First-principles data

SevenNet-0 (machine-learned potential) gives the (100) surface of GaAl2As3 (space group Pmn21) (12.1 Å film) an E_surf of 0.57 J/m2.
r²SCAN+SOC gives the (10-10) surface of MgRuAs (space group P-62m) (11.6 Å film) a calculated E_g of 0.00 eV.
optB88-vdW gives ordered PdBiTe0.25Se0.75 (space group R3, No. 146) a formation energy of -0.31 eV atom⁻¹.
DFT-LDA gives Cu2Sb-type MnAlGe (space group P4/nmm, No. 129) a magnetic moment of 0.74 μB per atom. Experimentally, it has a saturation moment per atom of 0.567 μB (Cu2Sb type, spontaneous moment).
hybrid DFT (HSE06) gives CaAuSb (space group P63mc) an average DOS within approximately ±0.2 eV of the Fermi level of 0.022 states/eV per atom.
HISS predicts that K5H4F (space group Immm, No. 71) has a calculated E_g of 5.18 eV.
hybrid DFT (HSE06) predicts that MoGeO4 (space group I41md, No. 109) has a magnetic moment of 0.33 μB per atom.
hybrid DFT (HSE06) predicts that HfVZrCrN4 (space group Pmm2) has a ν (Hill average) of 0.208, a speed of sound (longitudinal, polycrystalline) of 7.469 km s⁻¹, a polycrystalline transverse sound velocity of 4.533 km s⁻¹ and a Debye temperature from elastic constants of 678.8 K.
DFT (r2SCAN) predicts that a (110)-oriented V2Pt surface (space group I4/mmm, No. 139) (9.3 Å slab) has a mean NN distance of 2.560 angstrom, a distance between the top and bottom atomic planes of the slab of 7.578 angstrom and a smallest interatomic separation of 2.500 angstrom.
HISS gives a (110) film of BaCaZn (about 11 Å thick, with Sr for the outermost Ba) an average DOS within approximately ±0.2 eV of the Fermi level of 0.772 states/eV per atom.
DFT (r2SCAN) predicts that Fe_Ni in Ca3NiGa3 (space group P-1, No. 2) (1 in every 4 substituted) (remark: doubtful) has a substitution energy of 1.02 eV.
DFT (PBEsol) gives Pt substituting for Fe in Fe3Sn (space group P63/mmc) (1 in 18) an average DOS within approximately ±0.4 eV of the Fermi level of 0.804 states/eV per atom, a spin polarization P close to the Fermi level of -29.26 %, a net magnetic moment of the simulation cell (spin only) of 38.05 μ_B and a maximum atom-resolved spin moment of 2.349 μ_B.
MS-B86bl gives ordered Nb3Sn0.5Ge0.5C (space group Amm2, No. 38) an average DOS within approximately ±0.4 eV of the Fermi level of 0.486 states/eV per atom and an enthalpy of mixing ΔH_mix from the Cmcm end members Nb3SnC and Nb3GeC of 9.968 meV per atom.
MACE-MPA-0 (machine-learned potential) predicts that InGaAl10Sb2As10 (space group Fmm2) has a speed of sound (longitudinal, polycrystalline) of 5.256 km s⁻¹, a polycrystalline transverse sound velocity of 2.733 km s⁻¹ and a Debye temperature from elastic constants of 312.4 K.
DFT (r2SCAN) gives the (10-10) surface of Ir5Co (space group P-62m) (8.1 Å film) (remark: not the ground state; doubtful: it includes the strain energy of another functional's geometry) an E_surf of 3.03 J/m2.
DFT-LDA predicts that a (10-10)-oriented BaMg2FeH8 surface (space group P-3m1, No. 164) (3.9 Å slab) has an IP of 3.89 eV.
rev-vdW-DF2 gives a (110)-oriented Ti2TaMn surface (space group P4/mmm, No. 123) (12.6 Å slab) a vacuum work function of 4.63 eV.
DFT (r2SCAN) gives Fe_La[0] in LaFeO3 (space group Imma, No. 74) (40-atom simulation cell) an average outward displacement of the defect's nearest neighbors of -0.065 angstrom and a largest host-atom relaxation distance of 0.603 angstrom.
vdW-DF2 gives ScTiHf2Pd12 (space group I4/mmm) (remark: doubtful: it includes the strain energy of another functional's geometry) a formation energy of -0.68 eV atom⁻¹.
DFT (PBEsol) predicts that V_Ge[0] (9-fold site) in ZrRh6Ge4 (space group P-6m2, No. 187) (vs. pure elements, 33 atoms/cell) has an E_form of 3.49 eV.
HISS gives the (110) surface of Rh2NiAl (space group Fm-3m) (8.3 Å film) a vacuum work function of 4.70 eV.
HISS predicts that the (001) surface of KScTi2O6 (space group C2/c) (5.9 Å film) has a calculated direct band gap of 6.058 eV.
r²SCAN+D3(BJ) predicts that TiSTe (space group R-3m, No. 166) has a mean atomic volume of 23.5 Å3/atom.
DFT (PBEsol) predicts that As substituting for N (site 1 of 2) in Nb3CN2 (space group P21) (1 in 8) has a substitution energy of 4.83 eV.
hybrid DFT (HSE06) gives V_Te[0] (site 1 of 2) in La4AsTe3 (space group R-3m, No. 166) (vs. pure elements, 32 atoms/cell) (remark: doubtful: it includes the strain energy of another functional's geometry) an E_form of 4.23 eV.
DFT (r2SCAN) predicts that AgBrCl (space group Cm) has an average DOS within approximately ±0.2 eV of the Fermi level of 0.734 states/eV per atom and an avg. Fermi velocity v_F of 3.185 10⁵ m/s.
DFT (r2SCAN) gives Re substituting for Mg in orthorhombic MgSiN2 (space group Pna21) (12.5% Re) (remark: doubtful: differences from other cells or methods may come from unequal k-meshes, smearings or other settings) a maximum atom-resolved spin moment of 0.455 μ_B.
hybrid DFT (HSE06) predicts that K_Sr in Ba5Sr2Ca5 (space group C2/m, No. 12) (1 in every 6 substituted) has an average DOS within approximately ±0.4 eV of the Fermi level of 1.226 states/eV per atom.
hybrid DFT (HSE06) gives Ba10Sr5O13Br2 (space group C2/m, No. 12) (dopants close together) (remark: doubtful: it includes the strain energy of another functional's geometry) a pair interaction energy (negative = attractive) of -0.558 eV.
PET-MAD-S 1.6+D3(BJ) (machine-learned potential) gives V_Se[0] (site 3 of 3) in SrAg2SiSSe3 (space group P1, No. 1) (vs. pure elements, 32 atoms/cell) an E_form of 2.38 eV.
hybrid DFT (HSE06) gives Pt3Cu4 (space group C2/m, No. 12) (remark: doubtful: it includes the strain energy of another functional's geometry) a formation energy of -0.16 eV atom⁻¹.
hybrid DFT (HSE06) predicts that RbPO3 (space group P21/c, No. 14) has a mean atomic volume of 17.1 Å3/atom. Experiment gives it a volume of 16.50 Å³/atom (diffraction).